Calculated properties

Q: What does HSE06 give for orthorhombic SnIn2ZnO6 (space group Ibca)?
A: The magnetization M is 0.00 Bohr magnetons per atom.

Q: What does RPBE give for an orthorhombic Pd2Mn(210) slab (space group Pnma) (remark: on (210), next to Mn and Pd)?
A: The dissociation barrier of adsorbed O2 (RPBE) is 0.025 eV and the RPBE dissociative adsorption energy of O2 (adjacent fragments) is -3.61 eV.

Q: What does r2SCAN give for rock-salt ZrB (space group Fm-3m)?
A: The energy above the convex hull of competing phases is 360 meV atom⁻¹ and the DOS(EF) is 0.55 per eV per atom.

Task: estimate the r²SCAN+rVV10 result for a tetragonal Zn2LiRbO3(310) slab (space group P42/mnm).
Answer: surface energy per unit area 0.98 J/m2

Q: What does r²SCAN+rVV10 give for rhombohedral Pb3Se4 (space group R-3m)?
A: The magnetization M is 0.00 Bohr magnetons per atom.

Task: estimate the r2SCAN result for triclinic Ni9O10 (space group P-1).
Answer: magnetization M 0.00 Bohr magnetons per atom

Task: estimate the r²SCAN+rVV10 result for trigonal InCd6Ba2 (space group P-3m1).
Answer: modulus of rigidity (G) 12 GPa and tensile modulus 34 GPa

Q: What does r2SCAN give for a trigonal Ga6CuPd2(0001) slab (space group P-3m1)?
A: The work function is 4.30 eV.

Task: estimate the the study of adsorption in HSE06+D4 (starting from r²SCAN's structures) result for a tetragonal Pd5Ca6(001) slab (space group I4/mmm).
Answer: ΔE_ads of O (HSE06-D4) -1.46 eV, HSE06-D4 adsorption energy of OH -2.01 eV and E_ads(O) − E_ads(OH) (HSE06+D4) 0.55 eV

Q: What does r2SCAN give for monoclinic Na5H13C4P2O16 (space group C2/c)?
A: The volumetric mass density is 2.06 g/cm^3, the energy above the convex hull of competing phases is 74 meV atom⁻¹ and the cohesive energy is 4.39 eV atom⁻¹.

Q: What does r2SCAN give for a trigonal TiHf2N3(01-13) slab (space group P-3m1)?
A: The work function is 2.84 eV.

Q: What does r²SCAN+rVV10 give for MgSb2 (space group Immm)?
A: The volumetric mass density is 5.73 g/cm^3, the energy above the convex hull of competing phases is 140 meV atom⁻¹, the cohesive energy is 2.60 eV atom⁻¹ and the DOS(EF) is 0.37 per eV per atom.

Q: What does r2SCAN give for a hexagonal Ni7Ta(10-11) slab (space group P-6m2)?
A: The surface energy per unit area is 2.58 J/m2.

Experiment gives GaN (P63mc) a band gap of 3.34 eV.
Task: estimate the r²SCANh result for NaCl-type GaN.
Answer: calculated bandgap energy 1.95 eV

Q: What does r2SCAN give for the (112) surface of Sc3Ir4Al (space group Pmmm)?
A: The surface energy per unit area is 2.04 J/m2.

Q: What does r2SCAN give for wolframite-type TaScO4 (space group P2/c)?
A: The ε∞ (r2SCAN) is 4.66.

Q: What does r²SCAN+rVV10 give for a monoclinic GaIrLa2(10-1) slab (space group P21/m)?
A: The work function is 2.55 eV.

Task: estimate the vdW-DF3-opt2 result for Y2OBr2 (space group R-3m).
Answer: volumetric mass density 5.37 g/cm^3, energy above the convex hull of competing phases 134 meV atom⁻¹ and DOS(EF) 0.10 per eV per atom

Q: What does RPBE give for a tetragonal TaScGe(001) slab (space group I4/mmm) (slab: large)?
A: The RPBE-calculated oxygen adsorption energy ΔE_O* is -1.092 eV.

Q: What does r²SCAN+rVV10 give for monoclinic Li3RbSe2 (space group C2/m)?
A: The volumetric mass density is 3.19 g/cm^3, the energy above the convex hull of competing phases is 43 meV atom⁻¹ and the cohesive energy is 3.21 eV atom⁻¹.

Task: estimate the r²SCAN+rVV10, against HSE06's band edges result for Be substituting for Al in monoclinic Al2GeI8 (space group C2/m).
Answer: deepest defect energy level (above the VBM or below the CBM, whichever is closer) 1.00 eV and EA − EV of the dopant 1.00 eV

Task: estimate the r2SCAN result for a tetragonal ZnMgSi2P4(110) slab (space group I-4).
Answer: surface energy per unit area 0.91 J/m2

Q: What does r²SCAN+rVV10 give for a tetragonal BiLaSr(001) slab (space group I4/mmm)?
A: The work function is 2.10 eV.

Experimentally, Ga2Ho (P6/mmm) has a volume of 20.51 Å³/atom (diffraction).
Task: estimate the r2SCAN result for hexagonal Ga2Ho (space group P6/mmm).
Answer: V/N 20.4 Å³/atom